## molybdenum digermanide (Pnma)
r2SCAN+rVV10 results
volume: 15.6 Å^3/atom
lab value: volume = 15.65 Å³/atom (diffraction)

## Fe<sub>3</sub>O<sub>4</sub>F (P-1)
r2SCAN+U results
crystal density: 4.57 g/cm^3
decomposition energy ΔE<sub>d</sub> (compound minus competing phases): 65 meV per atom

## Ni<sub>2</sub>Mn<sub>3</sub>O<sub>6</sub> (C2)
r2SCAN+U results
site magnetic moment (max.): 4.16 μ_B
μ_0M_s: 0.00 T
energy gain of the FM state over the most stable alternative spin configuration: -57 meV per magnetic atom

## BaPbTi2O6 (P4mm)
r²SCAN results
crystal density: 6.99 g/cm^3
atomization energy per atom: 6.09 eV per atom

## thallium hexafluoroaluminate (Fm-3m)
r²SCAN results
electronic contribution to the dielectric constant from r2SCAN: 3.10

## Mn<sub>2</sub>O<sub>5</sub> (Cmmm)
r2SCAN+U results
remark: the magnetic order is undecided
site magnetic moment (max.): 2.22 μ_B
μ_0M_s: 0.00 T
spin polarization ratio at the Fermi energy (absolute value): 0.0 %
energy gain of the FM state over the most stable alternative spin configuration: -39 meV per magnetic atom

## Li<sub>4</sub>MoO<sub>5</sub> (I4)
r2SCANh results
net magnetization: 0.00 μB per atom

## GdPtAs (P-6m2)
r²SCAN results
bulk modulus: 118 GPa

## LaOsIrSi<sub>2</sub> (I-4m2)
GGA-PBE results
volume: 17.9 Å^3/atom

## Hf2V3Ga (P63/mmc)
r²SCAN results
crystal density: 9.59 g/cm^3

## TlBiF6 (R-3)
r²SCAN results
volume: 16.6 Å^3/atom

## Rb<sub>2</sub>PtSe<sub>2</sub> (Immm)
GGA-PBE results
crystal density: 5.70 g/cm^3
decomposition energy ΔE<sub>d</sub> (compound minus competing phases): -57 meV per atom
atomization energy per atom: 3.36 eV per atom

## Dy<sub>3</sub>TiBi<sub>5</sub> (P6<sub>3</sub>/mcm)
r2SCAN+rVV10 results
remark: 4f moments left out
net magnetization: 0.00 μB per atom

## Li3P7 (R3c)
HSE results
computed energy band gap: 2.52 eV

## CsLi<sub>4</sub>Cl<sub>5</sub> (Pmmn)
GGA-PBE results
volume: 23.1 Å^3/atom

## LuSbO<sub>4</sub> (I4<sub>1</sub>md)
r²SCAN results
net magnetization: 0.00 μB per atom

## bismuth oxide (R-3c), no spin
r²SCAN results
computed direct band gap: 3.09 eV
lab value: Bi2O3 (β, tetragonal, P-421c): band gap = 2.58 eV

## Y<sub>6</sub>Cu<sub>3</sub>Si<sub>7</sub>Br<sub>2</sub> (P3m1)
GGA-PBE results
net magnetization: 0.00 μB per atom

## MnPdAs (F-43m)
r²SCAN results
volume: 17.7 Å^3/atom

## KTaN<sub>2</sub> (Pna2<sub>1</sub>)
GGA-PBE results
computed direct band gap: 2.51 eV
lab value: KTaN2 (Pbca): band gap = 2.5 eV (powder, diffuse reflectance)

## K<sub>6</sub>AsI<sub>3</sub> (R-3)
GGA-PBE results
net magnetization: 0.00 μB per atom

## NaSr<sub>2</sub>Ni<sub>3</sub> (P6<sub>3</sub>/mmc)
r²SCAN results
heat of formation: -0.03 eV per atom

## KMgP (P4/nmm), start: HSE06
G₀W₀@HSE06 results
lowest direct HSE06+G0W0 bandgap: 3.09 eV
minimum direct gap minus fundamental gap (G0W0 on HSE06): 0.05 eV

## TaW<sub>7</sub>H (Pmm2)
r²SCAN results
bulk modulus: 303 GPa

## BaY<sub>2</sub>NiO<sub>5</sub> (Immm)
r2SCAN+U results
crystal density: 6.11 g/cm^3
decomposition energy ΔE<sub>d</sub> (compound minus competing phases): 9 meV per atom

## Ag2ZrCl6 (P-31c)
DD-r2SCANH with spin-orbit coupling results
computed energy band gap: 4.38 eV

## K<sub>4</sub>CaAs<sub>2</sub> (P-4m2)
r²SCAN results
crystal density: 2.63 g/cm^3
decomposition energy ΔE<sub>d</sub> (compound minus competing phases): 222 meV per atom
atomization energy per atom: 2.09 eV per atom

## KLiSO4 (P63)
r²SCAN results
volume: 14.1 Å^3/atom
lab value: volume = 14.12 Å³/atom (diffraction)

## dolomite calcium magnesium carbonate
HSE results
computed direct band gap: 7.68 eV

## CoOF (Pnma)
r2SCAN+U results
site magnetic moment (max.): 2.83 μ_B
μ_0M_s: 0.00 T
energy gain of the FM state over the most stable alternative spin configuration: -257.8 meV per magnetic atom

## VTcCl<sub>6</sub> (P312)
r2SCAN+U fit to orders, Monte Carlo results
T_N from exchange constants fitted to spin-configuration energies: 115 K

## Tl2NiF4 (I4/mmm)
r2SCAN+U results
crystal density: 7.83 g/cm^3